1. WCoNi₂ [I4/mmm, #139]: PET-OMat-S (machine-learned potential) elastic constant C44 149.6 GPa, Poisson's ratio (Hill average) 0.301, longitudinal speed of sound in a polycrystal 5.555 km/s, transverse speed of sound in a polycrystal 2.964 km/s, elastic Debye temperature 433.2 K
2. CoNiCu2 [R3m]: EAM (force field) elastic constant C44 53.56 GPa, Poisson's ratio (Hill average) 0.303, longitudinal speed of sound in a polycrystal 5.045 km/s, transverse speed of sound in a polycrystal 2.682 km/s, elastic Debye temperature 396.2 K
3. Ti₂CrCo [P4/mmm, #123]: MACE-MPA-0 (machine-learned potential) elastic constant C44 49.65 GPa, Poisson's ratio (Hill average) 0.347, longitudinal speed of sound in a polycrystal 6.183 km/s, transverse speed of sound in a polycrystal 2.994 km/s, elastic Debye temperature 422.0 K
4. K₂NaBi [P6₃/mmc, #194]: PET-OMAD-S (machine-learned potential) elastic constant C44 7.14 GPa, Poisson's ratio (Hill average) 0.225, longitudinal speed of sound in a polycrystal 2.696 km/s, transverse speed of sound in a polycrystal 1.606 km/s, elastic Debye temperature 156.6 K
5. BaAu₂Sn [R3̄m, #166]: MACE-MPA-0 (machine-learned potential) elastic constant C44 15.98 GPa, Poisson's ratio (Hill average) 0.312, longitudinal speed of sound in a polycrystal 2.564 km/s, transverse speed of sound in a polycrystal 1.339 km/s, elastic Debye temperature 145.2 K
6. Sc₄PtNi₂Au [R3̄m, #166]: SevenNet-0 (machine-learned potential) elastic constant C44 11.49 GPa, Poisson's ratio (Hill average) 0.445, longitudinal speed of sound in a polycrystal 4.049 km/s, transverse speed of sound in a polycrystal 1.278 km/s, elastic Debye temperature 166.8 K
7. Ru₂CoCuAl₂ [P4/mmm, #123]: SevenNet-0 (machine-learned potential) elastic constant C44 95.83 GPa, Poisson's ratio (Hill average) 0.383, longitudinal speed of sound in a polycrystal 5.937 km/s, transverse speed of sound in a polycrystal 2.585 km/s, elastic Debye temperature 369.7 K
8. MgAg₂TiSe₄ [I4̄, #82]: MACE-MPA-0 (machine-learned potential) elastic constant C44 15.39 GPa, Poisson's ratio (Hill average) 0.371, longitudinal speed of sound in a polycrystal 3.433 km/s, transverse speed of sound in a polycrystal 1.554 km/s, elastic Debye temperature 173.4 K
9. Ti₅S₄ [I4/m, #87]: PET-OMAD-S (machine-learned potential) elastic constant C44 67.13 GPa, highest zone-centre vibration of the computed cell 383.3 cm⁻¹, Poisson's ratio (Hill average) 0.249, longitudinal speed of sound in a polycrystal 6.510 km/s, transverse speed of sound in a polycrystal 3.763 km/s, elastic Debye temperature 494.3 K
10. CoPbO6At [P312]: GGA-PBEsol elastic constant C44 41.34 GPa, Poisson's ratio (Hill average) 0.302, longitudinal speed of sound in a polycrystal 4.283 km/s, transverse speed of sound in a polycrystal 2.280 km/s, elastic Debye temperature 316.8 K
11. BaAlSiF [P4/nmm, #129]: GGA-PBEsol elastic constant C44 38.09 GPa, Poisson's ratio (Hill average) 0.275, longitudinal speed of sound in a polycrystal 4.708 km/s, transverse speed of sound in a polycrystal 2.623 km/s, elastic Debye temperature 314.6 K
12. Pt₂AuPd₅ [I4/mmm, #139]: EAM (force field) elastic constant C44 72.23 GPa, highest zone-centre vibration of the computed cell 215.2 cm⁻¹, Poisson's ratio (Hill average) 0.390, longitudinal speed of sound in a polycrystal 4.366 km/s, transverse speed of sound in a polycrystal 1.856 km/s, elastic Debye temperature 253.7 K
13. Sc₂AlN₃ [I4/mmm, #139]: GGA-PBEsol elastic constant C44 183.2 GPa, Poisson's ratio (Hill average) 0.195, longitudinal speed of sound in a polycrystal 10.17 km/s, transverse speed of sound in a polycrystal 6.262 km/s, elastic Debye temperature 944.1 K
14. Nb4V2C3 [P31m]: MACE-MPA-0 (machine-learned potential) elastic constant C44 51.50 GPa, Poisson's ratio (Hill average) 0.359, longitudinal speed of sound in a polycrystal 6.763 km/s, transverse speed of sound in a polycrystal 3.171 km/s, elastic Debye temperature 451.2 K
15. La9Ga4 [I4/m]: SevenNet-l3i5 (machine-learned potential) elastic constant C44 8.00 GPa, Poisson's ratio (Hill average) 0.377, longitudinal speed of sound in a polycrystal 2.496 km/s, transverse speed of sound in a polycrystal 1.110 km/s, elastic Debye temperature 118.6 K
16. Ag₅Cu₄ [Fmmm, #69]: MEAM (force field) elastic constant C44 60.22 GPa, Poisson's ratio (Hill average) 0.339, longitudinal speed of sound in a polycrystal 4.246 km/s, transverse speed of sound in a polycrystal 2.095 km/s, elastic Debye temperature 286.7 K
17. In₄Al₂P₃As₃ [R3, #146]: PET-OMAD-S (machine-learned potential) elastic constant C44 24.97 GPa, Poisson's ratio (Hill average) 0.300, Vickers hardness (empirical estimate) 4.425 GPa, longitudinal speed of sound in a polycrystal 4.718 km/s, transverse speed of sound in a polycrystal 2.520 km/s, elastic Debye temperature 286.9 K
18. BaCu₂Ge [C2/m, #12]: SevenNet-l3i5 (machine-learned potential) elastic constant C44 9.30 GPa, Poisson's ratio (Hill average) 0.337, longitudinal speed of sound in a polycrystal 3.591 km/s, transverse speed of sound in a polycrystal 1.779 km/s, elastic Debye temperature 210.8 K
19. BaMgAuZn [R3m, #160]: PET-OMat-S (machine-learned potential) elastic constant C44 8.07 GPa, Poisson's ratio (Hill average) 0.353, longitudinal speed of sound in a polycrystal 2.870 km/s, transverse speed of sound in a polycrystal 1.369 km/s, elastic Debye temperature 151.1 K
20. SrRu₂O₆ [P6₃/mcm, #193]: MACE-MPA-0 (machine-learned potential) elastic constant C44 19.44 GPa, Poisson's ratio (Hill average) 0.346, longitudinal speed of sound in a polycrystal 4.877 km/s, transverse speed of sound in a polycrystal 2.365 km/s, elastic Debye temperature 322.9 K
21. ZnO (zinc monoxide): GGA-PBEsol elastic constant C44 36.03 GPa, Poisson's ratio (Hill average) 0.373, longitudinal speed of sound in a polycrystal 5.884 km/s, transverse speed of sound in a polycrystal 2.651 km/s, elastic Debye temperature 391.2 K; vs observed: C44 42.5 GPa (hexagonal, single crystal, 293 K), Poisson's ratio 0.36 (polycrystal, 298 K), longitudinal speed of sound 6.4 km/s (300 K), transverse speed of sound 2945 m/s (single crystal, thickness shear mode), Debye temperature 414 K (calorimetric, T→0 limit from published cryogenic heat capacities)
22. VMo4Ge3 [I4/mcm]: PET-MAD-S 1.6 (machine-learned potential) elastic constant C44 96.54 GPa, Poisson's ratio (Hill average) 0.259, longitudinal speed of sound in a polycrystal 6.196 km/s, transverse speed of sound in a polycrystal 3.535 km/s, elastic Debye temperature 477.5 K
23. LaCr₂P₂ [I4/mmm, #139]: PET-OMat-S (machine-learned potential) elastic constant C44 60.81 GPa, Poisson's ratio (Hill average) 0.226, longitudinal speed of sound in a polycrystal 5.130 km/s, transverse speed of sound in a polycrystal 3.053 km/s, elastic Debye temperature 388.4 K
24. BaMgS2O8 [R-3]: SevenNet-0+D3(BJ) (machine-learned potential) elastic constant C44 40.35 GPa, Poisson's ratio (Hill average) 0.241
25. ordered K₂.₅Li₀.₅Sb [R3̄m, #166]: GGA-PBEsol elastic constant C44 2.15 GPa, Poisson's ratio (Hill average) 0.326
26. InCuGa₂O₄ [P6̄m2, #187]: GGA-PBEsol elastic constant C44 36.28 GPa, Poisson's ratio (Hill average) 0.311, longitudinal speed of sound in a polycrystal 5.952 km/s, transverse speed of sound in a polycrystal 3.115 km/s, elastic Debye temperature 455.4 K
27. Hf₆FeAs₂ [P6̄2m, #189]: PET-OMat-S (machine-learned potential) elastic constant C44 82.36 GPa, highest zone-centre vibration of the computed cell 217.2 cm⁻¹, Poisson's ratio (Hill average) 0.295, longitudinal speed of sound in a polycrystal 4.144 km/s, transverse speed of sound in a polycrystal 2.235 km/s, elastic Debye temperature 279.3 K
28. Nb₂PtAl₃ [P6₃/mmc, #194]: PET-MAD-S 1.6 (machine-learned potential) elastic constant C44 101.4 GPa, Poisson's ratio (Hill average) 0.229, longitudinal speed of sound in a polycrystal 6.177 km/s, transverse speed of sound in a polycrystal 3.660 km/s, elastic Debye temperature 483.5 K
29. TaW₂Mo₂ [R3̄m, #166]: PET-OMat-S (machine-learned potential) elastic constant C44 115.2 GPa, Poisson's ratio (Hill average) 0.321, longitudinal speed of sound in a polycrystal 5.133 km/s, transverse speed of sound in a polycrystal 2.635 km/s, elastic Debye temperature 346.0 K
30. Ti₂RuSi₂ [P4/mbm, #127]: PET-MAD-S 1.6 (machine-learned potential) elastic constant C44 117.5 GPa, Poisson's ratio (Hill average) 0.255, longitudinal speed of sound in a polycrystal 6.863 km/s, transverse speed of sound in a polycrystal 3.934 km/s, elastic Debye temperature 534.9 K
31. ZrRhCuIn [F-43m]: GGA-PBEsol elastic constant C44 65.26 GPa, Poisson's ratio (Hill average) 0.376, longitudinal speed of sound in a polycrystal 4.771 km/s, transverse speed of sound in a polycrystal 2.129 km/s, elastic Debye temperature 281.3 K
32. Sr₂AgCuO₄ [P4/mmm, #123]: r2SCAN meta-GGA elastic constant C44 38.97 GPa, Poisson's ratio (Hill average) 0.271, longitudinal speed of sound in a polycrystal 5.631 km/s, transverse speed of sound in a polycrystal 3.155 km/s, elastic Debye temperature 433.3 K